Calculated properties

Compound  Symmetry  Case  experimental value  Theory  Remark  Result
CuBr  -  freestanding sheet, on the lattice of CuI  -  HSE06 hybrid DFT  -  electron affinity 3.20 eV
half-Heusler NbRuSb  No. 216  -  -  GW (G₀W₀@PBE)  -  calculated smallest direct gap 1.729 eV
Hf2ZrTaO8  No. 25  -1% biaxial strain in the (001) plane  -  DFT (PBE)  -  energy relative to the unstrained cell 4.265 meV/atom; mean in-plane stress, positive in tension -5.803 GPa
B-type Sc2O3  -  -  -  DFT (PBEsol)  -  energy relative to the R-3c structure 19.27 meV/atom
anti-CdI2-type Ta2C  -  -2% biaxial strain in the (0001) plane  -  PW91  -  density of states within about 0.2 eV of the Fermi level 0.225 states/eV per atom; energy relative to the unstrained cell 20.07 meV/atom; mean in-plane stress, positive in tension -11.93 GPa
TiTa2NbN4  No. 160  at 4 GPa  -  DFT (PBE)  -  calculated band gap 0.00 eV
AuIn2  Fm-3m  -  volume 22.91 Å³/atom (diffraction)  DFT (PBE)  -  volume 25.2 Å³ per atom
Cd2Hg2STe3  No. 6  +1.2% biaxial strain in the (100) plane  -  DFT (PBEsol)  -  longest distance from Hg to its first shell of neighbours 2.855 Å; strain normal to the (100) plane -1.757 %
rock-salt NaBr  Fm-3m  -2.4% biaxial strain in the (001) plane  unstrained NaBr (NaCl structure, Fm-3m): band gap 7.5 eV  PBE+D3(BJ)  -  calculated smallest direct gap 4.324 eV
BiSbSTe2  -  freestanding sheet, +4.5% biaxial strain in its plane  -  r2SCAN meta-GGA  doubtful  ionization potential 5.62 eV
LiTaO3  No. 63  -3% biaxial strain in the (100) plane, other dimensions held  -  PET-OMAD-S (machine-learned potential)  without LO-TO splitting  top optical phonon 920 cm⁻¹
ZrSnS4  -  freestanding sheet  -  HSE06 hybrid DFT  -  ionization potential 7.17 eV